First-principles data

DFT (PBE) gives monoclinic GePd₂Si (space group P2₁/m, #11) (+1.5% uniaxial deformation along [010]) a density of electronic states g(E) within roughly 0.2 eV on either side of the Fermi level of 0.276 states/eV per atom.

SevenNet-l3i5+D3(BJ) (machine-learned potential) gives Ti2N2S (space group Cmc21) an average volume per atom of 17 Å3/atom.

LAK predicts that 4H-Ag (space group P6₃/mmc, #194) (sheared by +6.75% between the [11̄00] and [0001] axes) has a density of electronic states g(E) within roughly 0.2 eV on either side of the Fermi level of 0.261 states/eV per atom.

DFT (LDA) gives orthorhombic AgLiS₆Ta₂ (space group Cmmm, #65) (external pressure of 6 GPa) a density of electronic states g(E) within roughly 0.2 eV on either side of the Fermi level of 0.217 states/eV per atom.

DFT (PBEsol) gives trigonal GaInN₂ (space group P3m1, #156) an average volume per atom of 13 Å3/atom.

DFT (PBEsol) gives tetragonal BrClInTl (space group P4mm, #99) (remark: doubtful) an effective mass of electrons of 0.26 m_e.

EAM (force field) predicts that rhombohedral AlCoCu₂ (space group R3̄m, #166) has a lowest zone-centre optic mode frequency (negative when imaginary) of 69.79 cm^-1.

In experiments on O2Pt (P-3m1), the band gap is 1.8 eV (nanostructure, quoted from Jin et al.). DFT (LDA) predicts that CdI2-type O₂Pt (ε_biax = +3.6% in the (0001) plane) has a computed energy gap of 0.9 eV.

DFT (LDA) predicts that rhombohedral CrF₆Sn (space group R3̄, #148) has a magnetic moment of 0.4 μ_B/atom.

DFT (PBEsol) predicts that orthorhombic AlGaIn₂N₄ (space group Fmm2, #42) (remark: doubtful: it relaxed to a cell whose proportions differ from the given one's by over 8%) has an average volume per atom of 13 Å3/atom.

DFT (PBE) predicts that LaLuO3 (space group P3m1) (+2.4% biaxial strain in the (0001) plane, other dimensions held) (remark: without LO-TO splitting) has a highest phonon wavenumber at q = 0 (without LO–TO splitting) of 508 cm^-1.

PET-MAD-S 1.6 (machine-learned potential) predicts that monoclinic Hf₃Si₅W₄ (space group Cm, #8) (remark: without LO-TO splitting) has a highest phonon wavenumber at q = 0 (without LO–TO splitting) of 442 cm^-1.

DFT (PBE) gives trigonal Cd₃S₂Se (space group P3̄m1, #164) a formation energy from the elements of -0.5 eV per atom.

DFT (r2SCAN) gives orthorhombic AlAsInP (space group Pmm2, #25) an average volume per atom of 24 Å3/atom.

DFT (PBEsol) gives calcite-type BGaO₃ (-0.5% uniaxial deformation along [11̄00]) (remark: doubtful) a hole effective mass (harmonic mean over directions) of 1.377 m_e.

MACE-MPA-0 (machine-learned potential) gives orthorhombic AgCoSi₂ (space group Pmn2₁, #31) a lowest zone-centre optic mode frequency (negative when imaginary) of 80.67 cm^-1.

AM05 predicts that orthorhombic GeO₄Sn (space group Pnc2, #30) has a formation energy from the elements of -1.5 eV per atom.

DFT (r2SCAN) predicts that Rb2NaInF6 (space group Fm-3m) has an effective mass of electrons of 0.58 m_e.

HSE03 gives trigonal CdCoF₆Li (space group P3̄1c, #163) (FM ordering) a maximum local spin moment of 3.306 μB.

DFT (PBE) predicts that YAl3N4 (space group Pm-3m) (on the lattice of YSc3N4) has a mean nearest-neighbor separation of 2.313 Å and an average of the 6 shortest interatomic distances from the Al site of 2.313 Å.

DFT (PBEsol) gives CsCl-type MgTl a density of electronic states g(E) within roughly 0.2 eV on either side of the Fermi level of 0.378 states/eV per atom and a mean Fermi velocity ⟨vF⟩ of 13.16 10⁵ m/s.

DFT (PBEsol) gives cubic BiLuPt (space group P4̄3m, #215) an average volume per atom of 25 Å3/atom.

DFT (LDA) gives Zr3TiS8 (space group Amm2) (remark: doubtful: it includes the strain energy of another functional's geometry) a formation energy from the elements of -1.4 eV per atom.

DFT (PBE) gives monoclinic AsO₆SbTl₆ (space group Cm, #8) (external pressure of 3 GPa) a longest center-to-vertex distance in the O coordination polyhedron of 1.994 Å and a change in cell volume of -13.65 %.